Calculated properties

tetragonal HgKRbTe (I$\bar{4}$m2) was studied in r2SCAN, where its mean atomic volume equals 37.9 A^3/atom. Within HSE06, chalcopyrite AgAlTe$_2$ is found to have a mean atomic volume of 30.8 A^3/atom. Experimentally, it has a volume of 29.31 Å³/atom (diffraction). Within r2SCAN, rhombohedral HgTe$_5$Zn$_4$ (R3m) (at 1 gigapascals) is found to have a mean atomic volume of 29.3 A^3/atom. Within HSE06, orthorhombic HfO$_5$W (Amm2) is found to have a mean atomic volume of 14.1 A^3/atom. tetragonal GeHfO$_4$ (I$\bar{4}$m2) was studied in PET-MAD-S 1.6 (machine-learned potential), where its mean atomic volume equals 12.3 A^3/atom. Measurements on GeHfO4 (I41/a) find a volume of 10.34 Å³/atom (diffraction). monoclinic AsGa$_2$InSb$_2$ (Cm) was studied in r2SCAN, where its mean atomic volume equals 28.6 A^3/atom. NiAs-type BaO ((10$\bar{1}$0) biaxial strain, ε = +1%) was studied in PET-OMAD-S+D3(BJ) (machine-learned potential), where its mean atomic volume equals 19.7 A^3/atom. tetragonal C$_3$Y$_2$Zr (I4/mmm) was studied in r2SCAN, where its mean atomic volume equals 15.2 A^3/atom. rhombohedral Cu$_2$LaO$_6$Y (R32) was studied in HSEsol, where its mean atomic volume equals 10.7 A^3/atom. Within MACE-MPA-0 (machine-learned potential), orthorhombic Ru$_2$V (Immm) ((100) biaxial strain, ε = -0.8%) is found to have a mean atomic volume of 13.7 A^3/atom. Within PBEsol, rhombohedral Cd$_5$HgS$_4$Te$_2$ (R3) is found to have a mean atomic volume of 27.7 A^3/atom. monoclinic Ag$_2$S$_4$SnZn (Pc) was studied in r2SCAN, where its mean atomic volume equals 23.0 A^3/atom. tetragonal Mg$_2$SeTe (I$\bar{4}$2d) was studied in BEEF-vdW, where its mean atomic volume equals 30.8 A^3/atom. monoclinic CN$_3$V$_2$W$_2$ (Pm) was studied in PBEsol, where its mean atomic volume equals 9.4 A^3/atom. tetragonal Al$_2$B$_3$N$_5$ (I$\bar{4}$m2) was studied in r2SCAN, where its mean atomic volume equals 7.6 A^3/atom. Within r2SCAN, trigonal MgO$_8$Zn$_7$ (P3m1) ((0001) biaxial strain, ε = -3%) is found to have a mean atomic volume of 11.4 A^3/atom.